DFT results

- ordered Si$_{0.5}$Ge$_{0.25}$Sn$_{0.25}$ [Pmm2]: PBE0 (remark: doubtful: the step to a band edge, which was taken from another method's bands, may not hold here) calculated band-gap energy 1.17 eV
- sodium lithium bismuth fluoride (NaLiBi$_{2}$F$_{12}$) [R$\bar{3}$m]: DFT (PBE) (remark: doubtful) harmonic mean of the directional hole effective masses 4.387 mₑ
- lead bromide (PbBr$_{2}$) [P4$_{2}$/mnm]: HSE06@PBE calculated direct band gap 3.306 eV [experiment: PbBr2 (Pnma): band gap = 4.1 eV (8 K, two-photon excitation spectroscopy)]
- ordered InP$_{0.5}$Sb$_{0.5}$ [P3m1]: r2SCAN meta-GGA average volume per atom 30.3 Å^3/atom
- lead hafnium titanium oxide (Pb$_{2}$HfTiO$_{6}$) [P4mm]: SevenNet-0 (machine-learned potential) Θ$_{D}$ (elastic) 306.0 K
- O$_{6}$Si$_{2}$Ti [C2], ε_[010] = -1.2%, uniaxial: MACE-MPA-0 (machine-learned potential) strain energy 0.455 meV atom⁻¹, uniaxial stress (tension positive) -0.797 GPa
- barium copper titanium oxide (BaCuTiO$_{4}$) [I4mm], under 2 GPa pressure: DFT (PBEsol) unit cell dimension a 3.701 Å, cell length c 12.59 Å, density ρ 6.022 g/cc, mean nearest-neighbour distance 2.029 Å, shortest Ti–neighbor distance in the first coordination shell 2.019 Å, maximum first-shell bond length around titanium 2.019 Å
- C$_{2}$SiTi [P6$_{3}$mc], +2% equibiaxial strain in (0001), other strain components zero: HSE06 hybrid DFT calculated band-gap energy 1.91 eV
- Hg3SSeTe [P3m1]: MACE-MPA-0 (machine-learned potential) G$_{VRH}$ 13.67 GPa, Young's modulus (Voigt–Reuss–Hill average) 36.72 GPa, elastic stiffness constant C$_{11}$ 61.23 GPa, elastic stiffness constant C$_{12}$ 29.02 GPa, elastic stiffness constant C$_{13}$ 25.29 GPa, elastic stiffness constant C$_{33}$ 69.04 GPa
- tantalum tungsten silicide (Ta$_{3}$WSi$_{8}$) [Immm]: DFT (PBE) average volume per atom 14.5 Å^3/atom
- lithium lead nickel fluoride (LiPbNiF$_{6}$) [P$\bar{3}$1c]: PBE+U heat of formation -2.55 eV/atom
- ordered PbS$_{0.375}$Se$_{0.625}$ [Pm]: DFT (PBEsol) (remark: doubtful: the gap is so narrow that the bands may be inverted) electron effective mass 0.12 mₑ